Formula  Symmetry  Method  Remark  Result  experiment
monoclinic Al3B5N8  No. 6  PBE+D3(BJ)  doubtful  hole mass (harmonic mean over directions) 1.150 m_e  -
rock-salt LiI  -  DFT (LDA)  -  static dielectric constant 13.1  static permittivity = 16.85
cubic MnRhNiGe  No. 216  revPBE  -  magnetic moment 1.06 μB/atom  -
monoclinic Ge8SSe5Te2  No. 6  rev-vdW-DF2  -  formation energy -0.20 eV/atom  -
TaNbRu2Co2  Imm2  DFT (r2SCAN)  -  longest distance from Ta to its first shell of neighbours 3.005 Å  -
tetragonal Zr2GeSiO8  No. 82  DFT (PBE)  -  electron effective mass 1.55 m_e  -
monoclinic FeNiO2  No. 12  DFT (r2SCAN)  -  magnetic moment 0.00 μB/atom  -
tetragonal ThOTe  No. 129  DFT (LDA)  -  volume 20.7 Å³/atom  volume = 21.47 Å³/atom (diffraction)